DFT results

Within BEEF-vdW, MnFe₆Ni₇ [P4/mmm] is found to have a mean density of states in a window of roughly ±0.4 eV centred on E_F of 0.863 states/eV per atom, a spin polarisation in the vicinity of the Fermi level of -13.91 % and a largest atomic spin magnetic moment of 2.575 μB.
Within DFT-PBEsol, Ga5P3As2 [C2] (+1.12% shear strain between [010] and [001]) is found to have a strain energy E_s of 0.519 meV/atom and a τ of 0.704 GPa.
Pd4NiAgIn6 [I4/mmm] was studied in DFT-HSE06, where its theoretical energy gap equals 0.0 eV.
Pb₃Zn₃Se₅Te [P3m1] was studied in HSEsol, where its theoretical energy gap equals 0.8 eV.
Co₄ZnAl₃ [P4/mmm] was studied in DFT-PBEsol (remark: without LO-TO splitting), where its ω_max(Γ) equals 414 1/cm.
Al2Se3 [I41md] was studied in DFT-r2SCAN, where its volume per atom equals 28 A^3/atom. Measurements on Al2Se3 (Cc) find a volume of 24.63 Å³/atom (diffraction).
MoFe₅ [P-62m] was studied in TM (remark: doubtful), where its net magnetization equals 0.2 μB per atom.
RbCl₂ [I4/mmm] (+3% biaxial strain in the (110) plane) was studied in DFT-r2SCAN, where its conduction-band effective mass equals 1.60 mₑ.
Li2ZnBr2I2 [P1] was studied in DFT-HSE06, where its conduction-band effective mass equals 0.39 mₑ.
RuZrWN₂ [R3m] was studied in PET-OMat-S (machine-learned potential), where its volume per atom equals 12 A^3/atom.
Sn₄C₃O [Cmmm] was studied in TPSS, where its mean density of states in a window of roughly ±0.2 eV centred on E_F equals 0.196 states/eV per atom.
Within DFT-r2SCAN, CuSb [P21/m] is found to have a minimum first-shell coordination distance d_min of Sb of 2.731 Å and a longest Sb–neighbour distance in the first coordination sphere of 2.904 Å.
Within DFT-PBEsol, MgZn₂O₃ [P3m1] (+1.2% uniaxial strain along [11-20]) (remark: doubtful) is found to have a static k value of 9.
Within vdW-DF-cx, Mo₂Co₃Al [Cmmm] (at 4 GPa) is found to have a mean density of states in a window of roughly ±0.2 eV centred on E_F of 0.785 states/eV per atom.
Within r2SCAN+rVV10, Cu₂SnC₂ [Imm2] is found to have an enthalpy of formation of 1.0 eV per atom.
Within PET-OMAD-S (machine-learned potential), Zr6GeSi [P-6m2] is found to have a volume per atom of 20 A^3/atom.